compound, space group, case, theory, volume [Å³/atom], experiment
GeBr4, P-43m, -, r²SCAN+D3(BJ), 35.7, "GeBr4 (P21/c): volume 34.68 Å³/atom (93 K, diffraction)"
Fe3NiC4, Cm, -, PBE, 8.2, -
RhIrO4, Cmmm, under biaxial strain of -2% in the (100) plane, PET-MAD-S 1.6 (machine-learned potential), 10.2, -
BaCaSi4, P2/m, -1% uniaxial strain along [010], PBE, 23.8, -
ordered SnHf0.5Ti0.5O3, Amm2, -, PBEsol, 13.3, -
ordered Hf0.5Zr0.5CuSi2, P4mm, under biaxial strain of -2% in the (001) plane, PET-OMat-S (machine-learned potential), 15.1, -
MoSn4S10, P-3m1, at 4 GPa, rVV10, 20.7, -
BaCdF4, R-3m, -, SevenNet-0 (machine-learned potential), 17.2, -
ordered Sn0.5GeSi1.5N4, C2/m, +1.2% axial strain in the [100] direction, PET-OMat-S (machine-learned potential), 9.9, -
ordered HgS0.5Te0.5, P3m1, -, LDA, 29.2, -
rock-salt LaP, Fm-3m, -, PBEsol, 26.8, volume 27.34 Å³/atom (diffraction)
Co2Si, P63/mmc, at 6 GPa, CHGNet 0.3.0 (machine-learned potential), 10.5, Co2Si (Pnma) at ambient pressure: volume 10.89 Å³/atom (diffraction)
Ru, -, under biaxial strain of +0.75% in the (0001) plane, optB86b-vdW, 13.6, unstrained Ru (P63/mmc): volume 13.57 Å³/atom (diffraction)
CdAl, Pm-3m, -, PBEsol, 19.8, -
fluorite-type SnO2, -, -, PBE, 11.7, SnO2 (P42/mnm): volume 11.91 Å³/atom (diffraction)
LaZn, Pm-3m, -, PBEsol, 25.1, volume 26.37 Å³/atom (diffraction)